VAu4 (space group I4/m) was studied in r²SCAN, where its mass per unit volume equals 16.35 g/cm³, its E_hull (compound itself excluded from the hull) equals 17 meV atom⁻¹, its cohesive energy of the solid equals 3.76 eV/atom and its DOS(EF) equals 0.41 per eV per atom.
Within r²SCAN, Ca2(C2O4)(O2) (space group C2/m) is found to have a cell volume per atom of 12.1 Å3/atom. Experiment gives Ca2(C2O4)(O2) (R-3c) a volume of 12.27 Å³/atom (diffraction).
Within r2SCAN+rVV10, HfSn2O4 (space group P42/mbc) is found to have a calculated direct band gap of 2.09 eV.
Within r2SCAN+rVV10, BaMgSb2 (space group P-6m2) is found to have a total magnetic moment per atom of 0.00 μB per atom.
Within r²SCAN, Ba2CeZrO6 (space group R-3) is found to have a formation energy of -3.50 eV/atom.
Within r²SCAN, Fe2NiPt (space group P4/mmm) is found to have a μ0H_a (r2SCAN, self-consistent) of 4.1 T, a magnetic hardness parameter κ (self-consistent r2SCAN) of 1.12, an upper bound on (BH)_max from self-consistent r2SCAN of 540 kJ/m³ and a magnetisation μ_0M computed with the r²SCAN functional of 1.65 T.
CuGaO (space group P4/nmm) was studied in r²SCAN, where its mass per unit volume equals 6.84 g/cm³, its E_hull (compound itself excluded from the hull) equals 297 meV atom⁻¹, its cohesive energy of the solid equals 4.10 eV/atom and its DOS(EF) equals 0.04 per eV per atom.
MnRuCu3As (space group Pmc21) was studied in r²SCAN (remark: the magnetic order is undecided), where its highest magnetic moment on any atom equals 3.95 Bohr magnetons, its saturation magnetization equals 0.61 T, its abs(P(EF)) equals 1 % and its ferromagnetic stabilization energy relative to the lowest competing magnetic order equals 0.0 meV per magnetic atom.